First-principles data

- SiGe3C4, freestanding sheet: PBE calculated band gap 2.19 eV
- (100) SnPb4S4Se surface (space group I4mm), film thickness 6.4 Å: PBE calculated band gap 0.48 eV
- AlIn2P2As (space group P3m1): SCAN calculated band gap 1.08 eV
- (10-10) WZ GaAs surface, film thickness 6.9 Å: PBE calculated band gap 1.22 eV; vs lab value: bulk GaAs (phase not stated): band gap 1.4 eV (direct, absorption edge)
- alpha-PbF2: HSE06@PBE calculated band gap 5.48 eV; vs lab value: PbF2 (phase not stated): band gap 5.8 eV (300 K)
- (100) PdCo6 surface (space group C2/m), film thickness 3.9 Å: PBEsol calculated band gap 0.00 eV
- (10-10) 4H-SiC surface, hydrogen-terminated film, 10.7 Å thick: HSE06 calculated band gap 3.62 eV; vs lab value: bulk SiC (4H, P63mc): band gap 3.27 eV (indirect)
- α-MoO3, freestanding sheet, number of layers: 1: PBE0@PBE calculated band gap 3.92 eV; vs lab value: bulk MoO3 (Pnma): optical gap 3.0 eV (optical absorption)
- Na2Ag2Sb4Se7S (space group Cm): PW91 calculated band gap 0.00 eV
- Ge3Sn3N8 (space group P-6): HSE06 calculated band gap 2.08 eV
- monoclinic InSe (space group C2/m), freestanding sheet, 2L: HSE06@PBE calculated band gap 2.11 eV; vs lab value: InSe (rhombohedral gamma, R3m): band gap 1.34 eV (few layers, 12 nm, photoluminescence)
- VTiTe4 (space group P2/m), freestanding sheet, 2L: HSE06 calculated band gap 0.00 eV
- (111) L12 AuAg3 surface, film thickness 4.8 Å: PW91 calculated band gap 0.00 eV
- KF (space group Fm-3m), (001) surface, 10.8 Å film: PBE+D3 calculated band gap 5.27 eV; vs lab value: bulk KF (Fm-3m): band gap 10.9 eV
- (010) PdPtGe2 surface (space group Pmc21), film thickness 18.4 Å: PBEsol calculated band gap 0.00 eV
- 2H-SnS2 (space group P-3m1), sheet, 3 layers: PBE+D3(BJ) calculated band gap 1.50 eV; vs lab value: SnS2 (P-3m1): band gap 2.27 eV (monolayer)
- In2SeS, freestanding sheet: r2SCAN calculated band gap 1.97 eV
- rhombohedral CrBr3, freestanding sheet, 2L: HSE06 (remark: doubtful: the step to a band edge, which was taken from another method's bands, may not hold here) calculated band gap 2.94 eV; vs lab value: bulk CrBr3 (R-3): optical gap 1.48 eV (1.6 K, photoluminescence)
- Ga3PAs2 (space group P63mc), (10-10) surface, 10.2 Å film: HSE06@PBE calculated band gap 1.70 eV
- MoW2S6 (space group Cm), freestanding sheet, 3L: AM05 calculated band gap 1.06 eV
- NiCoGeSi (space group P4mm): PBE calculated band gap 0.00 eV
- Nb3TaO8 (space group Cmmm): RPBE calculated band gap 0.00 eV
- (100) Au2Y3 surface (space group P4/mbm), film thickness 8.0 Å: LDA calculated band gap 0.00 eV
- Cu3Zn (space group R-3m), (11-20) surface, 7.6 Å film: PBE calculated band gap 0.00 eV
- TaMoN2 (space group P3m1), (11-20) surface, 9.2 Å film: r2SCAN calculated band gap 0.00 eV
- PdIr2PtGe2Si2 (space group Pm): WC calculated band gap 0.00 eV
- GaScF6 (space group R-3): PBE calculated band gap 6.15 eV
- (110) ZrHfO4 surface (space group I41/a), film thickness 3.6 Å: vdW-DF-C09 calculated band gap 3.64 eV
- SnSiC2 (space group P-4m2): HSE06@PBE calculated band gap 1.91 eV
- (001) MoCaO4 surface (space group I41/a), film thickness 5.5 Å: PBE calculated band gap 3.61 eV; vs lab value: bulk MoCaO4 (I41/a): band gap 4.76 eV (single crystal, optical absorption edge)
- Pt4GeSi (space group C2/m), (100) surface, 6.6 Å film: PBEsol calculated band gap 0.00 eV
- SnGeO4 (space group Cmmm): HSE06@PBE calculated band gap 2.76 eV